Task: estimate the HSE06 result for Mg2STe in P1, no. 1.
Answer: mean atomic volume 27.6 Å3/atom

Task: estimate the SevenNet-0 (machine-learned potential) result for Sc5BiSe4 in Immm, no. 71 (remark: without LO-TO splitting).
Answer: top zone-centre optical mode 242 cm-1

Q: What does HSE06 give for Rb3MnO4 in I-42m (at 0.5 GPa)?
A: The ΔV/V0 is -1.519 %.

Q: What does PBEsol give for LiBGeS4 in I-4, no. 82 (I-4 ordering, 78% unlike pairs)?
A: The mean atomic volume is 18.3 Å3/atom.

Q: What does PBEsol give for SrZn5 in F-43m?
A: The calculated density is 6.300 g cm⁻³, the nearest-neighbor distance averaged over all atoms is 2.827 Å, the unit-cell edge length a is 7.589 Å and the mean first-shell distance ⟨R⟩ for the Zn site is 2.882 Å.

Q: What does r²SCAN give for Cs4CdAs2 in R-3m, no. 166?
A: The K0 is 12 GPa.

Task: estimate the BEEF-vdW result for YGa in Cmcm, no. 63.
Answer: density of states within about 0.2 eV of the Fermi energy 0.853 states/eV per atom and mean carrier speed at the Fermi energy 2.925 10⁵ m/s

Q: What does HSE06 give for TiRhAgAl in I-4m2, no. 119?
A: The enthalpy of formation is -0.39 eV atom⁻¹.

Task: estimate the r2SCAN+D3(BJ) result for MoP2 in Cmc2_1, no. 36 (uniaxial strain ∥ [100]: -1.5%).
Answer: calculated band gap 0.00 eV
Measurements on unstrained MoP2 (orthorhombic Cmc21) find a band gap of 0 eV (metallic, no gap).

Task: estimate the r²SCAN result for A-type La2O3 (under +2.4% shear between [0001] and [1-100]) (remark: doubtful).
Answer: harmonic average of the effective mass of holes over crystal directions 1.644 m_e

Task: estimate the r²SCAN result for Zn2SiO4 in I4/mmm, no. 139.
Answer: conduction-band effective mass 0.34 m_e

Task: estimate the vdW-DF-cx+SOC result for V3Se2Te4 in P-6m2.
Answer: largest atomic spin magnetic moment 0.904 μB and maximum magnitude of the site-projected orbital moment 0.015 μB

Task: estimate the PET-MAD-S 1.6 (machine-learned potential) result for RbCdInI4Br2 in C2, no. 5 (+0.75% equibiaxial strain in (001)).
Answer: mean atomic volume 42.6 Å3/atom

Q: What does HSE06 give for Hf3ZrNi4Ga2Sb2 in C2, no. 5 (uniaxial strain ∥ [001]: -1.2%)?
A: The mean atomic volume is 17.5 Å3/atom.

Task: estimate the SevenNet-0 (machine-learned potential) result for LiRhCo2C in P4/mmm, no. 123.
Answer: G_Hill 47.69 GPa, Young's modulus (Voigt–Reuss–Hill average) 129.4 GPa, elastic modulus C11 256.5 GPa, elastic modulus C12 87.66 GPa, elastic modulus C13 79.47 GPa and elastic modulus C33 364.4 GPa

Task: estimate the PBEsol result for Mn6C2O in Cmmm, no. 65.
Answer: magnetic moment 1.35 μ_B/atom